r2SCAN gives O1-CoO2 (P-3m1) a theoretical minimum direct energy gap of 0.30 eV.
r²SCAN+rVV10 predicts that Ag1 F5 Zn1 (P-1) has a cell volume per atom of 13.2 Å3/atom.
r2SCAN gives α-lanthanum disulphide (P21/c) a cell volume per atom of 23.4 Å3/atom. As measured, LaS2 (Pnma) has a volume of 22.93 Å³/atom (diffraction).
r2SCAN predicts that Cu1 La1 P1 (P63/mmc) has a cell volume per atom of 20.0 Å3/atom.
r²SCAN gives WSe2 doped to 10^20.3 cm⁻³ with niobium and grown at 1100 °C with the anion chemical potential a fraction 0.65 of the way from the anion-poor to the anion-rich limit a log₁₀ of the valence-band hole concentration in cm⁻³ of 20.30, an acceptor ionization energy EA of 0.0823 eV and a dopant supersaturation of -0.506 eV.
r²SCAN+rVV10 predicts that Ba3 I1 K1 O7 (R3m) (NM calculation) has a calculated density of 4.45 g cm⁻³ and a cohesive energy per atom of 4.12 eV atom⁻¹.
PBE hop and exchange barriers with kinetic Monte Carlo predicts that Pd(100) strained by −2% and exposed to Cu at a flux of 0.001 ML/s at 289 K has a fraction of atoms exchanged into the seed layer of 0.0 %.
counterpoise-corrected MP2/CBS with CCSD(T) correction for pairs predicts that the (HF)(H2O)2 structure has a non-pairwise share of the interaction of 17.5 % and a BE of the weakest-bound monomer of 44.5 kJ/mol.
HSE (33% exact exchange) defect energies in mass action gives a crystal of GaAs with beryllium doping of 10^19.7 per cm³, thermally annealed at 400 °C following 900 °C growth at anion share 0.5 under hydrogen at 10^−1 bar a log₁₀ of the valence-band hole concentration in cm⁻³ of 19.70, a log10 of the compensating charge concentration in cm⁻³ of 16.35 and a dopant supersaturation of -0.212 eV.
PET-MAD, on structures that it relaxed and DFT didn't gives the (001) surface of Zr2OsPdAs2 (P21/m) (remark: on (001), nearest to Pd and Zr) an activation energy for dissociative chemisorption of N2(g) (ML potential energies and geometries) of 1.29 eV, a MLIP activation barrier Ea for dissociation of adsorbed N2 at MLIP-optimized geometries of 2.06 eV and an energy of the N2 dissociation transition state, optimised and evaluated with a machine-learned interatomic potential of 1.29 eV.
HSE06 gives Li2PtCl6 (P-31m) a theoretical minimum direct energy gap of 3.51 eV.
PBEsol gives Cs1 Nd1 O6 Ti2 (P4/mmm) a heat of formation of -3.04 eV atom⁻¹.
r2SCAN gives As1 Ca1 Cu1 (P4/nmm) a theoretical band gap of 0.00 eV.
r²SCAN+rVV10 predicts that the (100) surface of Sc2OsTl (Fm-3m) has a surface energy σ of 1.39 J/m2.
PBEsol gives Si host + 2 Al + 1 As − 1 Si (q = +2, config. 443689) an energy relative to the starting structure of -1.03 eV.
r2SCAN predicts that F1 Li5 O2 (Imm2) has a calculated density of 2.00 g cm⁻³ and an E_hull (compound itself excluded from the hull) of 52 meV atom⁻¹.
r²SCAN+rVV10 predicts that H1 Lu1 Se1(11-22) (P-6m2) has a surface energy σ of 1.32 J/m2.
r2SCAN predicts that CaB4O7 (Pmn21) has a cell volume per atom of 8.1 Å3/atom.
r2SCAN gives Cs2MgF4 (I4/mmm) a calculated density of 4.72 g cm⁻³, an E_hull (compound itself excluded from the hull) of 3 meV atom⁻¹ and a cohesive energy per atom of 4.28 eV atom⁻¹.
r2SCAN gives FeAl2Te4 (I-4) a largest atomic magnetic moment of 3.37 μ_B, a net magnetization of 0.00 T and an energy advantage of parallel spin alignment over the best alternative arrangement of -5 meV per magnetic atom.
HSE06 gives Al1 In1 S3 (Cmc21) a theoretical band gap of 3.18 eV.
PBE predicts that B2 La1 Ru1 (Pnma) has a calculated density of 7.91 g cm⁻³, an E_hull (compound itself excluded from the hull) of 108 meV atom⁻¹, a cohesive energy per atom of 6.27 eV atom⁻¹ and a D(EF) of 0.71 per eV per atom.
r2SCAN gives Mg2ScSbO6 (R3) a heat of formation of -2.73 eV atom⁻¹.
mBJ gives Ac2TeS2 (P-3m1) a theoretical minimum direct gap minus fundamental gap with the modified Becke–Johnson potential of 0.34 eV.